## TiSi2S4Br3 (Imma)
HSE results
calculated electronic band gap: 2.34 eV

## YGeTe (P4/nmm, tetragonal)
r2SCAN+rVV10 results
calculated density: 6.37 g/cm³
decomposition energy ΔE<sub>d</sub> (compound minus competing phases): 133 meV per atom
energy of cohesion: 4.67 eV per atom
DOS at the Fermi level: 0.47 per eV per atom

## MnKAsO<sub>4</sub> (R-3, rhombohedral)
r²SCAN results
magnetic moment per atom: 0.00 μB/atom

## AgNaTe (P-6m2, hexagonal)
HSE results
calculated electronic band gap: 0.70 eV

## tetragonal PbTeO<sub>3</sub>
HSE results
calculated electronic band gap: 3.82 eV

## Ni<sub>19</sub>O<sub>21</sub> (Immm, orthorhombic)
r2SCAN+U results
remark: the magnetic order is undecided
magnetic moment per atom: 0.00 μB/atom

## MnB (I4<sub>1</sub>/amd, tetragonal)
r²SCAN results
calculated density: 6.50 g/cm³
energy of cohesion: 5.17 eV per atom
DOS at the Fermi level: 0.287 per eV per atom
experiment: MnB (FeB type, Pnma): density = 6.45 g/cm³ (directly measured, not X-ray, direct density measurement)

## TaLi<sub>3</sub>O<sub>4</sub> (I-42m, tetragonal)
HSE results
calculated electronic band gap: 6.97 eV
experiment: TaLi3O4 (alloy, Fm-3m): band gap = 4.65 eV